DFT (PBE) run on LiGdF4 (I41/a) finished: unit-cell parameter a = 5.281 Å, c lattice constant = 11.058 Å
rev-vdW-DF2 run on cubic ZnLi2Ge (F-43m) finished: unit-cell parameter a = 6.129 Å; vs experiment: a = 6.123 Å (cubic, single crystal, 298 K, single-crystal X-ray diffraction)
BLYP run on In4Te3 (Pnnm) (remark: it relaxed far from the starting structure) finished: unit-cell parameter a = 13.649 Å, b-axis length = 17.668 Å, c lattice constant = 4.588 Å; vs experiment: a = 12.749 Å (single crystal, single-crystal X-ray diffraction, on the paper's own axes)
PBE0 run on CsCl-type caesium iodide finished: unit-cell parameter a = 4.642 Å; vs experiment: a = 4.567 Å (CsCl type, powder, 300 K, X-ray diffraction)
rVV10 run on NaCl-type rubidium hydride finished: unit-cell parameter a = 5.929 Å; vs experiment: a = 6.037 Å (rock salt, X-ray diffraction)
MS2 run on Ga4SnSe7 (Pc) finished: unit-cell parameter a = 7.631 Å, b-axis length = 6.735 Å, c lattice constant = 13.130 Å, interaxial angle β = 106.39 degrees; vs experiment: a = 7.577, b = 6.666, c = 13.023 Å (293 K, X-ray diffraction, on the paper's own axes)
rev-vdW-DF2 run on cubic GaZrPd2 (Fm-3m) finished: unit-cell parameter a = 6.421 Å; vs experiment: a = 6.375 Å (polycrystal, powder XRD)
PBE+D3 run on tetragonal silver indium ditelluride (I-42d) finished: unit-cell parameter a = 6.470 Å, c lattice constant = 12.789 Å; vs experiment: a = 6.42, c = 12.59 Å (chalcopyrite, 298 K)
r2SCAN+D4 run on rock-salt lanthanum monoantimonide finished: unit-cell parameter a = 6.542 Å; vs experiment: a = 6.49 Å (powder, X-ray diffraction)
HSE06+D3 run on antifluorite rubidium(I) oxide (Fm-3m) finished: unit-cell parameter a = 6.603 Å; vs experiment: a = 6.742 Å (cubic)
optB86b-vdW run on hexagonal dinickel phosphide (P-62m) finished: unit-cell parameter a = 5.851 Å, c lattice constant = 3.350 Å; vs experiment: a = 5.865, c = 3.387 Å (hexagonal)
HSE06+D3 run on orthorhombic NiLa (Cmcm) finished: unit-cell parameter a = 3.730 Å, b-axis length = 10.320 Å, c lattice constant = 4.385 Å; vs experiment: a = 3.907, b = 10.81, c = 4.396 Å (on the paper's own axes)